How well do first-principles methods describe ZrHg3 (Pm-3m)?

Lattice constant a. Calculations give 4.37 Å with PBEsol, 4.45 Å with PBE and 4.418 Å with r2SCAN. Experiment gives 4.365 Å (X-ray powder diffraction).

Volume. Calculations give 21.58 Å³/atom with PET-MAD-S 1.6 (machine-learned potential), 20.17 Å³/atom with LDA, 21.01 Å³/atom with vdW-DF-cx, 21.03 Å³/atom with r2SCAN+rVV10, 20.67 Å³/atom with PET-OMAD-S (machine-learned potential), 21.08 Å³/atom with SCAN, 21.41 Å³/atom with r2SCAN, 22.11 Å³/atom with MACE-MPA-0 (machine-learned potential), 20.87 Å³/atom with PBEsol, 22.06 Å³/atom with PET-OMat-S (machine-learned potential), 22.03 Å³/atom with PBE and 21.01 Å³/atom with WC. Measurements give 20.79 Å³/atom (diffraction).

Superconducting temperature. Calculations give 0.9 K with isotropic Eliashberg theory in PBEsol, 0.83 K with PBEsol + SOC, 0.96 K with PBEsol + SOC, by Allen and Dynes formula, 1.6 K with r2SCAN, 1.1 K with anisotropic Eliashberg theory in PBEsol, 0.94 K with PBEsol + SOC, by McMillan's formula, 1.8 K with r2SCAN, by McMillan's formula and 1.9 K with r2SCAN, by Allen and Dynes formula. Experiment gives 3.28 K.